First-principles data

According to r2SCAN+rVV10, MgZrCl6 (P-31c) has a calculated band gap of 3.98 eV.

At the r2SCAN meta-GGA level, PdBi3 (P2/c) shows a bulk modulus of 66 GPa.

According to r2SCAN meta-GGA, the Mg4ZrN4(111) surface (P-1) has a surface energy of 1.42 J/m2.

At the r2SCAN meta-GGA level, aluminum tantalate (Pbcn) shows a volume of 10.0 Å³/atom. In experiments on it, the volume is 10.06 Å³/atom (diffraction).

According to r2SCAN meta-GGA, RbK3Li12Nb16O32 (P-3m1) has a calculated band gap of 1.80 eV.

According to an optimally tuned hybrid with spin-orbit coupling, BeGa2SiN4 (Pna2_1) has a calculated band gap of 5.58 eV.

At the r2SCAN meta-GGA level, dilute-limit Cu incorporation in Zr3Ge (P4_2/n) shows a heat of solution of Cu of 0.07 eV, a heat of solution of Cu at saturation of 0.46 eV, a change of volume by one atom of Cu of -2.4 Å³ and an excess of the heat at saturation over that from the element of 0.38 eV.

At the HSE06+D3 level, hafnium disulfide (R-3m) shows a volume of 21.7 Å³/atom.

According to r2SCAN meta-GGA, the Rb2Cu2TeS(001) surface (Pmmn) has a surface energy of 0.09 J/m2.

According to r2SCAN meta-GGA, the K2GaAlTeSe3(110) surface (Cmmm) has a surface energy of 0.23 J/m2.

At the r2SCAN meta-GGA level, the Bi3GeVMoO12(103) surface (Fdd2) shows a surface energy of 0.38 J/m2.

According to r2SCAN meta-GGA, Ba2NbO4 (I4/mmm) has a volume of 16.1 Å³/atom.

At the r2SCAN meta-GGA level, a neutral Ti vacancy in LuScTi4Ni8Pd10 (P4/mmm) shows a change of the net moment by a vacancy of 3.58 μB.

According to r2SCAN meta-GGA, Ba16Sr7PtU8O48 (I4/m) has a magnetic moment of 0.00 μB/atom.

According to r2SCAN's harmonic phonons, Li2CdSiSe4 (P-42_1m) has a zero-point shift of the gap at a fixed lattice, with r2SCAN's phonons of -169 meV and a shift of the gap at 300 K at a fixed lattice, with r2SCAN's phonons of -361 meV.

At the r2SCAN meta-GGA level, the (110) surface of Li3Zn4SbS8 (P-4) shows a surface energy of 0.40 J/m2.

According to HSE06 with spin-orbit coupling, LuHf2Pt3Sn2Bi (I-4m2) has a calculated band gap of 0.61 eV.

At the r2SCAN+rVV10 level, RaB2O4 (C2/m) shows a calculated band gap of 5.21 eV.

At the HSE06 hybrid DFT level, Ba2Cu2ThSe5 (C2/m) shows a calculated least direct gap of 1.67 eV, a calculated band gap with spin-orbit coupling of 1.49 eV, a density of 6.33 g/cm³ and an energy above competing phases of -17 meV/atom.

According to r2SCAN+rVV10, AgRhTe4 (Cmcm) has a magnetic moment of 0.00 μB/atom.

At the r2SCAN meta-GGA level, Fe2CoAl8 (C2/m) shows a density of 4.08 g/cm³, an energy above competing phases of 102 meV/atom, a cohesive energy of 4.08 eV/atom and a states at Fermi level of 0.33 per eV per atom.

According to r2SCAN meta-GGA, SrAl2ThO6 (I4/mmm) has a volume of 10.8 Å³/atom.

At the r2SCAN+rVV10 level, GeSi3 (P-3m1) shows a bulk modulus of 92 GPa.

According to r2SCAN meta-GGA, the Ba12H5I12F7(001) surface (P222) has a surface energy of 0.09 J/m2.